DFT results

| formula | space group | case | functional | remark | result | experiment |
|---|---|---|---|---|---|---|
| K2PdSe2 (potassium palladium selenide) | Immm | cell parameters taken from K2PdS2 | optB88-vdW | - | computed smallest direct gap 1.341 eV | - |
| VPtGe (vanadium platinum germanide) | P2_1/m | (100) in-plane biaxial strain of +4.5% | r²SCAN | - | density of states within about 0.2 eV of the Fermi level 0.592 states/eV per atom; energy relative to the unstrained cell 40.82 meV/atom; mean in-plane stress, positive in tension 8.787 GPa | - |
| Y-Pd-Ga compound Y3PdGa2 | P4/mmm | - | PBEsol | without LO-TO splitting | highest zone-center phonon 182 cm⁻¹ | - |
| purple plague (AuAl2) | Fm-3m | +2.4% biaxial strain in the (001) plane | SevenNet-l3i5 (machine-learned potential) | - | lowest optical phonon at the zone centre (negative if imaginary) 182.1 cm⁻¹ | - |
| MgCd2SeSTe | Cm | (001) in-plane biaxial strain of +2% | r2SCAN+SOC | - | computed band gap 1.42 eV | - |
| LiHSe | Cc | under uniaxial strain of -0.8% in the [001] direction | PBEsol | - | energy relative to the unstrained cell 0.088 meV/atom; uniaxial stress, positive in tension -0.200 GPa | - |
| Ca2MgN6C6O6 | R-3 | - | r²SCAN | - | formation energy -1.30 eV per atom | - |
| Mg-Cd-Pt-Au compound Mg5CdPt4Au2 | I4/mmm | - | rev-vdW-DF2 | - | computed band gap 0.00 eV | - |
| Ga3AlP4 (gallium aluminum phosphide) | R3m | under uniaxial strain of -2.4% in the [0001] direction | HSEsol | - | computed smallest direct gap 2.198 eV | - |
| kotulskite (PdTe) | P63/mmc | +0.5% biaxial strain in the (0001) plane | r²SCAN | without LO-TO splitting | highest zone-center phonon 170 cm⁻¹ | - |
| Ca-Mn-Bi compound CaMn2Bi2 | I4/mmm | at 0.5 GPa | PBEsol | - | volume 24.2 Å³ per atom | - |
| HgZn4STe4 | R3m | +1% uniaxial strain along [1-100], other dimensions held | r²SCAN | - | lowest optical phonon at the zone centre (negative if imaginary) 19.54 cm⁻¹ | - |
| MgZn3S2Te2 | C2 | under uniaxial strain of -0.8% in the [100] direction | HSE06 | - | lowest optical phonon at the zone centre (negative if imaginary) 69.11 cm⁻¹ | - |
| CaAgAs (calcium silver arsenide) | P6_3mc | - | PET-OMAD-S (machine-learned potential) | - | volume 21.1 Å³ per atom | CaAgAs (P-62m): volume 21.32 Å³/atom (diffraction) |
| ZnAlGaSe3Te | P1 | - | PBEsol | - | volume 25.2 Å³ per atom | - |
| ScRh2In | Fm-3m | - | r²SCAN | without LO-TO splitting | highest zone-center phonon 234 cm⁻¹ | - |
| InGa3P4 (indium gallium phosphide) | Pm | - | PBEsol | - | volume 21.3 Å³ per atom | - |
| Mg3ZnO4 | P-43m | at 8 GPa | PBEsol | - | volume 11.2 Å³ per atom | - |
| GaAl2B2Sb5 | Imm2 | - | r²SCAN | doubtful: the gap is so narrow that the bands may be inverted | hole mass (harmonic mean over directions) 0.160 m_e | - |
| full-Heusler MnFe2Si | - | under uniaxial strain of +0.75% in the [001] direction | PBEsol+DMFT | - | largest lasting moment of a d shell in the paramagnet 2.661 μB; largest instantaneous moment of a d shell 3.007 μB | - |
| In3GaNSb3 | R3m | - | PBEsol | - | formation energy 0.17 eV per atom | - |
| Mg-Cd-Zn-Sn compound Mg5CdZn4Sn2 | I4/mmm | - | r2SCAN+D3(BJ) | - | computed band gap 0.00 eV | - |
| MgRh2NiC (magnesium rhodium nickel carbide) | P4/mmm | (110) in-plane biaxial strain of -0.8% | WC | - | density of states within about 0.2 eV of the Fermi level 0.279 states/eV per atom; energy relative to the unstrained cell 1.813 meV/atom; mean in-plane stress, positive in tension -2.873 GPa | - |
| Ag2MgGeTe4 | I-4 | - | PBEsol | - | volume 31.0 Å³ per atom | - |
| In4NSb3 | Cm | - | PET-OMat-S (machine-learned potential) | - | volume 30.3 Å³ per atom | - |
| La2Te3 (lanthanum telluride) | R-3c | - | PET-MAD-S 1.6 (machine-learned potential) | without LO-TO splitting | highest zone-center phonon 143 cm⁻¹ | - |
| Ge2Si3 | R3m | - | PBEsol | - | lowest optical phonon at the zone centre (negative if imaginary) 58.47 cm⁻¹; mean lattice thermal conductivity at 300 K 63.14 W/(m K); lattice thermal conductivity across the c axis at 300 K 70.51 W/(m K); lattice thermal conductivity along the c axis at 300 K 48.38 W/(m K); mean lattice thermal conductivity at 300 K with a single isotope of each element 73.66 W/(m K) | - |
| BaAu3Si (barium gold silicide) | R3m | - | r²SCAN | - | lattice constant a 6.802 Å; lattice constant c 8.736 Å; density 10.77 g/cm³; mean distance to the nearest neighbour 2.627 Å | - |
| Fr2AgGaF6 (francium silver gallium fluoride) | Fm-3m | (111) in-plane biaxial strain of -1.5% | r²SCAN | - | lowest optical phonon at the zone centre (negative if imaginary) 60.97 cm⁻¹ | - |
| AgCuIn2S4 (silver copper indium sulfide) | I-42m | - | r²SCAN | - | lowest optical phonon at the zone centre (negative if imaginary) 48.46 cm⁻¹; mean lattice thermal conductivity at 300 K 3.038 W/(m K); lattice thermal conductivity across the c axis at 300 K 3.237 W/(m K); mean lattice thermal conductivity at 300 K with a single isotope of each element 3.049 W/(m K) | - |
| CeCuOTe | P4/nmm | - | mBEEF | - | volume 19.9 Å³ per atom | - |
| Ti-Pt-Pd compound TiPt6Pd | P4/mmm | at 10 GPa | PBEsol | without LO-TO splitting | highest zone-center phonon 223 cm⁻¹ | - |